First-principles data

| crystal | symmetry | system | functional | remark | result | lab value |
|---|---|---|---|---|---|---|
| ZrZn2Si | P4/mmm | - | PBEsol | without LO-TO splitting | highest-frequency Γ mode without LO–TO splitting 323 cm^-1 | - |
| InGa5TlSb7 | R3m | - | HSE06 | - | V/N 30.9 Å³ per atom | - |
| CaThI2Br4 | C2 | - | rVV10 | - | modulus of rigidity (Hill average) 9.34 GPa; VRH Young's modulus 23.77 GPa; largest normal-mode wavenumber at the simulation cell's Brillouin-zone center 203.7 cm^-1; energy of mixing ΔE_mix (reference states: CaThI6 and CaThBr6, both in space group C2/m) -1.449 meV per atom; Hill-averaged Poisson ratio 0.272 | - |
| InGaAl2N3Sb | Pm | - | r2SCAN | without LO-TO splitting | highest-frequency Γ mode without LO–TO splitting 807 cm^-1 | - |
| ZnSiN2 (zinc silicon nitride) | I-42d | -1.2% isotropic strain within the (001) plane | PBEsol | without LO-TO splitting | highest-frequency Γ mode without LO–TO splitting 894 cm^-1 | - |
| Fr2KI3 | P-3m1 | - | r2SCAN | - | V/N 56.0 Å³ per atom | - |
| 2H-niobium diselenide | - | shear strain of +1.5% between the [1-100] and [0001] directions | r2SCAN+D3(BJ) | - | density of states within about 0.2 eV of the Fermi energy 0.927 states/eV per atom; total energy per atom referenced to zero strain 0.118 meV per atom; shearing stress 0.110 GPa | - |
| Cd4HgS4Te | Imm2 | -1% isotropic strain within the (001) plane | r2SCAN | without LO-TO splitting | highest-frequency Γ mode without LO–TO splitting 278 cm^-1 | - |
| TaNbN | P4/nmm | - | HSE06 | - | calculated VBM–CBM gap 0.00 eV | - |
| Mg2Al3InO8 | Cm | - | MACE-MPA-0 (machine-learned potential) | - | formation enthalpy -2.71 eV/atom | - |
| LaMn2Ge2N | Cmmm | +2% isotropic strain within the (001) plane | r2SCAN | - | V/N 16.4 Å³ per atom | - |
| ScIn2AlO6 | C2/m | - | TASK | - | calculated minimum direct band gap 3.055 eV | - |
| Ca2SnSe2S2 | Pbam | - | HISS | - | calculated VBM–CBM gap 1.56 eV | - |
| V2SiO5 | I41/amd | -4.5% uniaxial strain along [001], other dimensions held | MACE-MPA-0 (machine-learned potential) | - | total energy per atom referenced to zero strain 16.31 meV per atom; uniaxial normal stress (compression negative) -10.26 GPa | - |
| MnP-type nickel monosilicide | - | - | LDA | - | V/N 11.5 Å³ per atom | volume 12.10 Å³/atom (diffraction) |
| ScCoIr2B2 | Cccm | +2% biaxial strain in (010), no Poisson relaxation | BLYP | - | density of states within about 0.4 eV of the Fermi energy 0.492 states/eV per atom | - |
| MgCdO2 | R3m | at p = 4 GPa | AM05 | doubtful | static k value 8.1 | - |
| TaVMoRu | P4mm | - | r2SCAN | - | V/N 15.1 Å³ per atom | - |
| ScGa2Zr3N6 | C2/m | - | r2SCAN | - | mass density 6.563 g/cc; ⟨dNN⟩ 2.185 Å; lattice parameter a 10.10 Å; b lattice parameter 4.504 Å; c lattice constant 6.374 Å; lattice parameter β (conventional cell) 108.8 deg | - |
| AuZn2 | C2/m | - | r2SCAN | - | density of states within about 0.4 eV of the Fermi energy 0.234 states/eV per atom; largest normal-mode wavenumber at the simulation cell's Brillouin-zone center 199.2 cm^-1 | - |
| Ti4NiAg | Cmmm | - | PBEsol | - | lowest zone-center optical phonon frequency (negative if imaginary) -75.52 cm^-1 | - |
| ScSbO4 | Cmmm | lattice parameters set to ScBiO4 values | PBEsol | - | lowest zone-center optical phonon frequency (negative if imaginary) 155.8 cm^-1 | - |
| elpasolite Rb2KGaF6 | Fm-3m | - | PBEsol | - | V/N 17.0 Å³ per atom | - |
| CdZnS2 | P-4m2 | at p = 0.5 GPa | HSE06 | - | calculated VBM–CBM gap 2.59 eV | - |